| Compound | Symmetry | System | Theory | Remark | Maximum zone-center phonon frequency (no LO-TO splitting) [cm-1] | expt. |
|---|---|---|---|---|---|---|
| wurtzite gallium arsenide | P63mc | under uniaxial strain of +3.6% in the [0001] direction, other dimensions fixed | MACE-MPA-0 (machine-learned potential) | without LO-TO splitting | 237 | GaAs (P63mc): highest zone-centre phonon 267 cm⁻¹ (nanostructure, Raman scattering at room temperature) |
| NiCu3 | Fm-3m | - | EAM (force field) | without LO-TO splitting | 227 | - |
| argutite (germanium dioxide) | - | +0.5% isotropic strain within the (001) plane | DFT-PBEsol | without LO-TO splitting | 808 | unstrained GeO2 (rutile, P42/mnm): highest zone-centre phonon 870 cm⁻¹ (single crystal, B2g, Raman) |
| ScGaN2 | P4/mmm | - | PET-MAD-S 1.6 (machine-learned potential) | without LO-TO splitting | 575 | - |
| Cu5ZnO6 | P-3m1 | - | SevenNet-0 (machine-learned potential) | without LO-TO splitting | 427 | - |
| VNbO4 | P-4m2 | - | SevenNet-l3i5 (machine-learned potential) | without LO-TO splitting | 602 | - |
| Hf2TiC3 | Immm | - | PET-OMAD-S (machine-learned potential) | without LO-TO splitting | 660 | - |
| TiSi2O6 | C222 | -1.5% isotropic strain within the (001) plane | DFT-PBEsol | without LO-TO splitting | 1165 | - |
| Hf4Al2CN | P-3m1 | - | PET-OMat-S (machine-learned potential) | without LO-TO splitting | 613 | - |
| TiCrN | Cmmm | - | PET-OMat-S (machine-learned potential) | without LO-TO splitting | 656 | - |
| CuAgBrI | R3m | - | MACE-MPA-0 (machine-learned potential) | without LO-TO splitting | 145 | - |
| Ge2SiC | Pmm2 | -1% uniaxial deformation along [010] | DFT-PBE | without LO-TO splitting | 735 | - |
| PbGe3 | P3m1 | at the lattice parameters of SnGe3 | DFT (LDA) | without LO-TO splitting | 279 | - |
| Nowotny–Juza lithium zinc nitride | - | - | DFT-PBEsol | without LO-TO splitting | 483 | - |
| KMgSb | P4/nmm | - | PET-OMat-S (machine-learned potential) | without LO-TO splitting | 257 | - |
| RbTl2Bi | Fm-3m | - | DFT-PBE | without LO-TO splitting | 88 | - |
| Co2Pt5IrSi8 | Cm | - | MACE-MPA-0 (machine-learned potential) | without LO-TO splitting | 409 | - |
| Sn5C3 | P-43m | - | DFT-PBE | without LO-TO splitting | 455 | - |
| ZrTiGe2 | P-6m2 | - | PET-OMAD-S (machine-learned potential) | without LO-TO splitting | 298 | - |
| Cd4TeSeS2 | Cm | - | revPBE | without LO-TO splitting | 243 | - |
| RhIrAl2 | P4/mmm | - | PET-OMat-S (machine-learned potential) | without LO-TO splitting | 329 | - |
| KNaGa2Te4 | I422 | +2% uniaxial deformation along [110] | MACE-MPA-0 (machine-learned potential) | without LO-TO splitting | 207 | - |
| zinc-blende BP | F-43m | - | PET-OMat-S (machine-learned potential) | without LO-TO splitting | 799 | highest zone-centre phonon 794 cm⁻¹ (zinc blende, 300 K, Raman scattering) |
| Ba2TiSnO6 | Fm-3m | - | DFT-PBEsol | without LO-TO splitting | 751 | - |
| Pb2HfSnO6 | I4mm | - | SevenNet-l3i5 (machine-learned potential) | without LO-TO splitting | 758 | - |
| Ta3IrSi4 | Pm | - | MACE-MPA-0 (machine-learned potential) | doubtful: it relaxed to a cell whose proportions differ from the given one's by over 8%; without LO-TO splitting | 379 | - |
| GaAlAs2 | P-4m2 | -4.5% isotropic strain within the (001) plane | DFT-PBEsol | without LO-TO splitting | 414 | - |
| WO3 | Pm-3m | -1.5% biaxial strain in the (001) plane | PET-OMat-S (machine-learned potential) | without LO-TO splitting | 718 | - |
| ScBSb2 | Pmma | - | DFT (LDA) | without LO-TO splitting | 635 | - |
| BST50 | Fm-3m | - | rigid-ion Morse (force field) | without LO-TO splitting | 812 | - |
| TaVC2 | P4/mmm | - | PET-OMat-S (machine-learned potential) | without LO-TO splitting | 674 | - |
| Zn2GeP2I2 | C2 | - | PET-OMat-S+D3(BJ) (machine-learned potential) | without LO-TO splitting | 382 | - |